Computed values

Q: What does PBE give for TiNb5N6 (P-6m2)?
A: The density of states within about 0.4 eV of the Fermi level is 0.278 states/eV per atom.

Task: estimate the SevenNet-l3i5 (machine-learned potential) result for PbHfO3 (P4mm).
Answer: formation energy -2.57 eV per atom

Q: What does PBE give for orthorhombic BaBr2 (Pnma)?
A: The volume is 36.3 Å³ per atom.
Experiment gives BaBr2 (Pnma) a volume of 33.90 Å³/atom (diffraction).

Q: What does PET-OMat-S (machine-learned potential) give for Ge3Sn2SiN8 (Pm)?
A: The bulk modulus is 151 GPa.

Task: estimate the r²SCAN+D3(BJ) result for ordered BeI1.25Br0.75 (P1).
Answer: volume 32.0 Å³ per atom

Task: estimate the MACE-MPA-0 (machine-learned potential) result for ZrNbO4 (Pmc21).
Answer: lowest optical phonon at the zone centre (negative if imaginary) 77.53 cm⁻¹

Task: estimate the LDA result for a 2D sheet of BiOBr.
Answer: electron affinity 5.41 eV

Task: estimate the PBE result for CuCo7 (P4/mmm) (-1% biaxial strain in the (001) plane).
Answer: net magnetic moment 1.41 μB per atom

Q: What does PET-OMAD-S (machine-learned potential) give for TiPO4 (Cmcm) (+1% biaxial strain in the (010) plane)?
A: The energy relative to the unstrained cell is 1.633 meV/atom and the mean in-plane stress, positive in tension is 2.450 GPa.

Q: What does PBE give for PtNi3 (C2/m)?
A: The net magnetic moment is 0.60 μB per atom.
Experimentally, Ni0.75Pt0.25 (alloy) has a saturation moment per atom of 0.44 μB.

Task: estimate the GFN1-xTB (tight binding) result for ordered WS0.5Se1.5 (P-3m1) (P-3m1 order with 5% unlike pairs).
Answer: energy relative to the P3m1 order 4.508 meV/atom

Q: What does PBE give for MnFePtCo5 (Pmmm) (+1% uniaxial strain along [010])?
A: The density of states within about 0.2 eV of the Fermi level is 1.197 states/eV per atom, the spin polarisation near the Fermi level is -42.53 %, the largest spin moment on one atom is 3.068 μB, the energy relative to the unstrained cell is 0.761 meV/atom and the uniaxial stress, positive in tension is 2.102 GPa.